Computed values

Q: What does DFT (PBEsol) give for NaLiMg₂F₆ in Amm2, #38 (under 5 GPa pressure)?
A: The theoretical band gap is 7.31 eV.

Task: estimate the r²SCANh result for ScBN₂ in P3m1, #156.
Answer: theoretical band gap 3.13 eV

Q: What does PBEsol+D3(BJ) give for GaAlO₃ in Cm, #8?
A: The theoretical band gap is 3.05 eV.
Measurements on GaAlO3 (alloy, R-3c) find a band gap of 6.45 eV (film, XPS energy-loss onset).

Task: estimate the r2SCAN meta-GGA result for BaCaSn₂O₆ in P4/mmm, #123 (using the BaPbSn₂O₆ cell parameters).
Answer: theoretical band gap 1.75 eV

Task: estimate the DFT (PBE) result for PdNi3GeSi3 in Pm (+2% uniaxial strain along [010]).
Answer: theoretical band gap 0.00 eV

Task: estimate the HSE06@PBE result for TlBiS₂ in R3̄m, #166 (under 1 GPa pressure).
Answer: theoretical band gap 0.79 eV
In the lab, TlBiS2 (R-3m) at ambient pressure shows a band gap of 0.4 eV.

Q: What does WC give for TiSiC₂ in P3m1, #156?
A: The theoretical band gap is 1.04 eV.

Task: estimate the GW (G₀W₀@PBE) result for Al3GaS6 in R3 (+2.25% uniaxial strain along [0001]).
Answer: theoretical band gap 2.65 eV

Task: estimate the DFT (PBE) result for Co₂Ni₂Cu₄Al₇ in P3m1, #156 (biaxially strained by -1.2% in the (0001) plane).
Answer: theoretical band gap 0.00 eV

Task: estimate the PBE0@PBE result for ordered Ta₀.₇₅Nb₀.₂₅N in C2, #5 ([010], [100] shear strain component = +2.25%).
Answer: theoretical band gap 1.55 eV

Q: What does DFT (PBEsol) give for ordered GeS₀.₅Se₀.₅ in P2₁/m, #11?
A: The theoretical band gap is 0.87 eV.
Experiment gives GeS0.5Se0.5 (alloy, Pnma) a band gap of 1.28 eV (optical absorption).

Task: estimate the DFT (PBE) result for TaNbCN in Cm, #8 (+2.4% axial strain in the [100] direction).
Answer: theoretical band gap 0.00 eV

Task: estimate the r2SCAN meta-GGA result for HfZr₂TiO₈ in C222, #21.
Answer: theoretical band gap 3.49 eV

Task: estimate the HSE06 hybrid DFT result for H2SiMoO6 in R-3.
Answer: theoretical band gap 2.44 eV

Task: estimate the GW (G₀W₀@PBE) result for Cu₂GaScO₄ in P3̄m1, #164 (using the Cu₂GaAlO₄ cell parameters).
Answer: theoretical band gap 2.66 eV

Q: What does HSE06@PBE give for BiSb3Se2Te3S in Cm (+2.4% shear strain between [010] and [100])?
A: The theoretical band gap is 0.00 eV.